zirconium(IV) selenide (space group P4₂/nmc) by DFT (PBEsol) → calculated smallest direct gap 0.448 eV [expt.: ZrSe2 (P-3m1): smallest direct gap 1.61 eV]
dicesium oxide (space group R-3m), (0001) plane strained biaxially by -2% by DFT (PBE) → calculated smallest direct gap 1.014 eV [expt.: unstrained Cs2O (R-3m): smallest direct gap 2.2 eV (powder, 4.2 K, optical absorption)]
ordered Al₀.₅Ga₀.₅As (space group Pmn2₁) by GLLB-SC → calculated smallest direct gap 1.814 eV
K₂NaGaP₂ (space group Ibam), -1.5% uniaxial deformation along [010] by HSE06@PBE → calculated smallest direct gap 2.049 eV
Hf₂ZrTiO₈ (space group Pmm2) by r2SCANh → calculated smallest direct gap 4.845 eV
Bi₃AlO₆ (space group R3), (0001) plane strained biaxially by +3% by DFT (PBE) → calculated smallest direct gap 2.293 eV
willemite-II trisilicon tetranitride, 8 GPa by PBE0@PBE → calculated smallest direct gap 6.534 eV [expt.: Si3N4 (Fd-3m) at ambient pressure: band gap 4.85 eV (powder, soft X-ray emission and absorption)]
wurtzite CdS (space group P63mc), +1% biaxial strain in the (0001) plane by DFT-LDA → calculated smallest direct gap 0.920 eV [expt.: unstrained CdS (P63mc): band gap 2.4 eV (bulk)]
SnCdO2 (space group P4mm), on the lattice of SnZnO2 by HSE06@PBE → calculated smallest direct gap 1.549 eV
lutetium(III) fluoride (space group P-3m1) by PBE0@PBE → calculated smallest direct gap 11.05 eV
ditantalum pentoxide (space group Cmmm), under biaxial strain of +2% in the (100) plane, other dimensions fixed by RPBE → calculated smallest direct gap 2.611 eV [expt.: unstrained Ta2O5 (Amm2): band gap 4.0 eV (powder, diffuse reflectance)]
SnSi₂Ge₃ (space group P3m1), under biaxial strain of +1% in the (0001) plane, other dimensions fixed by r2SCAN meta-GGA (remark: doubtful: the gap is so narrow that the bands may be crossed or inverted) → calculated smallest direct gap 0.080 eV
ordered InSe₀.₅S₀.₅ (space group R3m) by PBE+D3(BJ) → calculated smallest direct gap 0.482 eV
Ga₅InP₆ (space group P3m1), constrained to the Ga₅InAs₆ lattice by r2SCAN0 → calculated smallest direct gap 2.238 eV
KCdSb (space group P4/nmm), (001) plane strained biaxially by -1% by r2SCAN meta-GGA (remark: doubtful: the gap is so narrow that the bands may be crossed or inverted) → calculated smallest direct gap 0.124 eV
alpha′-digallium trisulfide (space group Cc) by HSE06@PBE → calculated smallest direct gap 2.718 eV [expt.: band gap 3.05 eV (monoclinic, single crystal, 300 K, thermoreflectance)]
Sn₂MgO₃ (space group P4/nmm) by HSE06 hybrid DFT → calculated smallest direct gap 2.582 eV
K₂HgO₂ (space group I4/mmm) by HSE06 hybrid DFT → calculated smallest direct gap 3.542 eV
lead metastannate (space group C2/m) by HSE06@PBE → calculated smallest direct gap 2.729 eV [expt.: PbSnO3 (Fd-3m): band gap 2.8 eV (powder, UV-vis diffuse reflectance)]
PbZrO₂Se (space group P4/mmm), 20 GPa by B3LYP (remark: doubtful: the cells may differ in a second way, such as a distortion that only some of them made, so their differences needn't come from the stated change) → calculated smallest direct gap 1.960 eV
ordered Zr₀.₅Ti₀.₅Se₂, 2D form by HSE03 (remark: doubtful: the step to a band edge, which was taken from another method's bands, may not hold here) → calculated smallest direct gap 0.239 eV
CaGe₆N₈ (space group Imm2) by HSE06@PBE → calculated smallest direct gap 4.537 eV
Sr₂HfSnO₆ (space group C2/m) by DFT (PBE) → calculated smallest direct gap 3.922 eV
Ga₂AlAs₃ (space group Imm2), under biaxial strain of +4.5% in the (001) plane, other dimensions fixed by HSE06@PBE → calculated smallest direct gap 0.717 eV